Calculated properties

Compound & Symmetry & Case & Theory & Remark & Electron affinity χ [eV] & measured \\
\hline
KVSe2 (potassium vanadium selenide) & C2/c & (001) facet, 5.2 Å film & optB88-vdW & - & 3.82 & - \\
KAlMo2O8 (potassium aluminum molybdenum oxide) & P-3m1 & (10-10) facet, 4.9 Å film & DFT (PBE) & - & 5.86 & - \\
InTe (indium telluride) & C2/m & (010) facet, 8.9 Å film & HSEsol & - & 4.36 & - \\
MgFeF4 (magnesium iron fluoride) & Cmmm & (100) facet, 6.7 Å film & DFT (PBEsol) & - & 5.53 & - \\
Sb6Se2Te7 & C2/m & 2D sheet, 2 layers & r2SCAN+D3(BJ) & - & 4.36 & - \\
SnPt2S2TeSe3 & - & sheet & DFT (PBEsol) & doubtful & 4.14 & - \\
LaSbTe & P4/nmm & (100) facet, 8.7 Å film & DFT (PBEsol) & - & 4.22 & - \\
Li3AlGa2S6 (lithium aluminum gallium sulfide) & C2 & 2D sheet, 2 layers & PBE+D3(BJ) & - & 4.50 & - \\
RuTe2 (ruthenium telluride) & Pa-3 & (001) facet, 12.8 Å film & r2SCAN meta-GGA & - & 4.49 & - \\
Na3AsS4 & P-421c & (001) facet, 18.0 Å film & DFT (PBEsol) & - & 4.29 & - \\
Zn2PBr & R3m & 2D sheet, 2 layers & PBE+D3(BJ) & doubtful & 4.02 & - \\
rock-salt RbCl & Fm-3m & (001) surface, 16.3 Å film & PBE+D3 & - & 1.18 & RbCl (Fm-3m): electron affinity 0.5 eV (film, photoelectric yield with synchrotron radiation) \\
GaInSTe & Pmn21 & (100) facet, 6.1 Å film & DFT (PBEsol) & - & 4.81 & - \\
LiO4I & I41/a & sheet, 2 layers & PBEsol+D3(BJ) & - & 6.16 & - \\
SnGeBr2I2 & P2/m & 2D sheet, 1 layer & rVV10 & - & 4.40 & - \\
phenacite-type Ge3N4 & - & (0001) facet, 7.8 Å film & HSE06+D3(BJ) & - & 4.95 & - \\